Formula	Functional	Result	expt.
CdI2-type titanium ditelluride	LAK	lattice constant a 3.864 Å; lattice constant c 7.128 Å	a = 3.777, c = 6.498 Å (CdI2 type, X-ray diffraction)
L21 Co2TiGa	AM05	lattice constant a 5.747 Å	a = 5.85 Å (Heusler)
titanium aluminum carbide 312 MAX phase	MS2	lattice constant a 3.067 Å; lattice constant c 18.583 Å	a = 3.07, c = 18.58 Å (polycrystal)
beta-NbPt3	r2SCAN meta-GGA	lattice constant a 4.897 Å; lattice constant b 5.568 Å; lattice constant c 9.343 Å; cell angle β 100.69 degrees	b = 5.537 Å (on the paper's own axes)